formula  space group  functional  volume [Å³ per atom]  measured
Y3MgCo4 intermetallic  Pmm2, #25  DFT (r2SCAN)  19.7  -
PbSnBr4  Pmc21  r²SCAN+rVV10  30.4  -
Ba3La2Al2O8(O2)  I4/mmm, #139  DFT (r2SCAN)  14.2  -
VTc2Ga intermetallic  Fm-3m, #225  DFT (r2SCAN)  13.8  -
ThIrI  P4/nmm  r²SCAN+rVV10  29.1  -
V4GaSiSb2  I4/mcm, #140  DFT (r2SCAN)  16.8  -
NaOH·3H2O  Pc, #7  r²SCAN+rVV10  7.4  -
PbBr3  Fm-3m  hybrid DFT (HSE06)  45.6  -
BeAlB2  P3m1  DFT (r2SCAN)  9.4  -
B2O3  P1  DFT (r2SCAN)  7.4  B2O3 (P3121): volume 9.05 Å³/atom (diffraction)
YbI2 (ytterbium iodide)  P63mc, #186  r²SCAN+rVV10  39.2  -
SnNbS2 (tin niobium sulfide)  P63/mmc, #194  r²SCAN+rVV10  20.9  volume 20.78 Å³/atom (diffraction)
DyO(OH)  P21/m  DFT (r2SCAN)  11.0  -
rhombohedral Ni3C  -  DFT (r2SCAN)  9.6  -
K3PaSe4 (potassium protactinium selenide)  Cmcm, #63  r²SCAN+rVV10  31.6  -
ZrSbO3F3  R3, #146  DFT (r2SCAN)  14.9  -